Ba2Co(OH)6 (P21/c): theory against experiment

Volume
- calculated, GGA-PBE: 11.03 Å³/atom
- calculated, r2SCAN+U: 10.65 Å³/atom
- calculated, SevenNet-l3i5 (machine-learned potential): 11.1 Å³/atom
- lab: 10.73 Å³/atom (298 K, diffraction)